Zn3Cd3SnSe7 (R3m, no. 160)
functional: PET-OMAD-S (machine-learned potential)
average volume per atom: 26 Å³/atom

NbLuO4 (P2/c, no. 13)
functional: r²SCAN
remark: doubtful: it includes the strain energy of another functional's geometry
ΔHf: -3.5 eV per atom

AgCuSe (Cmcm), +3.6% shear strain between [001] and [100]
functional: GGA-PBEsol
computed bandgap energy: 0.0 eV

VSSe (P-3m1)
functional: DFT-LDA
density of states at the Fermi level: 0.829 states/eV per atom
spin polarisation of the electronic states near the Fermi level: -11.47 %
largest on-site spin moment: 0.457 Bohr magnetons

ordered HfS1.5Se0.5, freestanding sheet, +3% in-plane uniaxial strain perpendicular to the shortest lattice vector, other dimensions fixed
functional: GGA-PBE
ΔE vs. the undeformed cell: 7.883 meV/atom
uniaxial stress as force per unit width (positive for tension): 2.177 N/m

AuSn8Sb (C222)
functional: GGA-PBE
ΔHf: 0.0 eV per atom

ZrTi7N4 (Cm)
functional: PET-OMat-S (machine-learned potential)
ΔHf: -1.3 eV per atom

HgKAs (P6_3mc, no. 186)
functional: TPSS
remark: doubtful: it includes the strain energy of another functional's geometry
ΔHf: -0.3 eV per atom

Mg2Si (Fm-3m)
functional: r²SCAN
compression modulus: 59 GPa
measured: bulk modulus = 55 GPa

ordered Ge0.2Si0.8C (R3m, no. 160), P = 1.5 GPa
functional: rev-vdW-DF2
a: 2.706 Å
lattice parameter c: 50.72 Å
D_calc: 3.796 g/cm³
mean nearest-neighbour (NN) spacing: 1.887 Å
shortest Ge–neighbor distance in the first coordination shell: 2.590 Å
longest Ge–X distance (X = first-shell neighbor): 2.706 Å

TiC (P63mc)
functional: GGA-PBE
average volume per atom: 12 Å³/atom
measured: TiC (Fm-3m): volume = 10.13 Å³/atom (diffraction)

half-Heusler SnAuMg, -1.2% [110] uniaxial strain
functional: PET-OMAD-S (machine-learned potential)
ΔE vs. the undeformed cell: 0.860 meV/atom
σ (uniaxial, tension positive): -1.010 GPa

ZrLa2PbO6 (R32, no. 155)
functional: GGA-PBEsol
average volume per atom: 17 Å³/atom

orthorhombic ZnGeN2, ε_biax = +4.5% in the (001) plane, all other strains zero
functional: PBE+D3+U
ΔE vs. the undeformed cell: 51.06 meV/atom
average in-plane stress (σxx + σyy)/2 (tensile > 0): 15.16 GPa

HgCdAsI (R3m, no. 160), ε_biax = -3% in the (0001) plane, all other strains zero
functional: DFT-LDA
mean nearest-neighbour (NN) spacing: 2.597 Å
shortest Cd–neighbor distance in the first coordination shell: 2.513 Å
longest Cd–X distance (X = first-shell neighbor): 2.513 Å

ZnNa2O2 (P2_1/c, no. 14)
functional: HSE06@PBE
computed bandgap energy: 3.1 eV